[vdW-DF-cx] SnGe₂O₆ in C2, no. 5: effective mass of electrons = 0.48 m0
[HSE06@PBE] PbSnS₂, sheet (remark: doubtful): valence band maximum below the vacuum level = 5.06 eV
[PBEsol] SrPbZrTiO₆ in P4mm, no. 99, uniaxial strain ∥ [001]: +3%: calculated minimum vertical band gap = 2.366 eV
[PET-OMat-S+D3(BJ) (machine-learned potential)] Ba₃Ti₂ZrO₉ in Cmmm, no. 65, -1.6% isotropic strain within the (001) plane: volume = 13.3 Å^3/atom
[LDA] HfVS₄ in P-6m2, no. 187: N(E) within ~0.2 eV of E_F = 0.413 states/eV per atom, spin polarization near the Fermi level = -49.32 %, largest atomic spin magnetic moment = 0.645 μB
[MACE-MPA-0+D3(BJ) (machine-learned potential)] LaAlH6 in R-3m, +0.5% biaxial strain in the (0001) plane: lowest zone-center optical phonon frequency (negative if imaginary) = -265.3 1/cm
[PBEsol+D3(BJ)] BaAlSiH in P3m1, no. 156 (remark: without LO-TO splitting): ω_max(Γ) = 1254 1/cm
[HSE06] MnFeTi₂O₆ in R3, no. 146, external pressure of 3 GPa: largest atomic spin magnetic moment = 3.922 μB
[PBEsol] Ta₃NbV₂N₆ in P321, no. 150: calculated bandgap = 0.00 eV
[CHGNet 0.3.0 (machine-learned potential)] ReMoO₆ in P4/mmm, no. 123: G_VRH = 88.45 GPa, Young's modulus E in the Hill approximation = 230.0 GPa, elastic stiffness coefficient c11 = 302.7 GPa, elastic stiffness coefficient c12 = 212.5 GPa, elastic stiffness coefficient c13 = 48.98 GPa, elastic stiffness coefficient c33 = 499.0 GPa
[PBE] Ca5Ni9P7 in P-6: formation enthalpy = -0.79 eV/atom
[PET-OMat-S+D3(BJ) (machine-learned potential)] NaMgAs in P4/nmm, no. 129, uniaxial strain ∥ [100]: -0.5%: volume = 21.9 Å^3/atom; vs lab value: unstrained NaMgAs (P4/nmm): volume = 23.26 Å³/atom (diffraction)